According to HISS+SOC, SrLaAgSe3 (P21/m) has a calculated band gap of 2.21 eV.
At the HSE06 level, a slab model of the (111) surface of Cu$_3$Sn (thickness ~9 Å, Al replacing the outermost Sn atoms) shows a calculated band gap of 0.00 eV.
According to SOGGA, a (001) slab of La$_2$Pd$_2$Au$_3$ (C2/m) (film thickness 6.7 Å) has a calculated band gap of 0.00 eV.
At the LDA level, InAlSe$_3$ (Cmc2$_1$) shows a calculated band gap of 0.97 eV.
According to LDA, a (11$\bar{2}$0) slab of Al$_4$P$_3$As (P3m1) (film thickness 3.9 Å) has a calculated band gap of 2.09 eV.
According to HISS+SOC, In2GaAl2As5 (Imm2) has a calculated band gap of 1.63 eV.
At the r2SCAN level, a (101) slab of VW (P4/nmm) (film thickness 8.2 Å) shows a calculated band gap of 0.00 eV.
According to vdW-DF-cx, NiAl$_2$ (Fm$\bar{3}$m) has a calculated band gap of 0.00 eV.
According to HISS, Nb$_3$WMo$_2$ (Cm) has a calculated band gap of 0.00 eV.
According to HSE12, Nb$_3$Ru (Cmcm) has a calculated band gap of 0.00 eV.
At the mTASK level, GaTaO$_4$ (C2/m) shows a calculated band gap of 5.06 eV. Experiment gives GaTaO4 (P2/c) a band gap of 4.61 eV (powder, diffuse reflectance).
According to HSE06, a (110) slab of GaAl$_2$As$_3$ (Cmc2$_1$) (film thickness 12.0 Å) has a calculated band gap of 2.12 eV.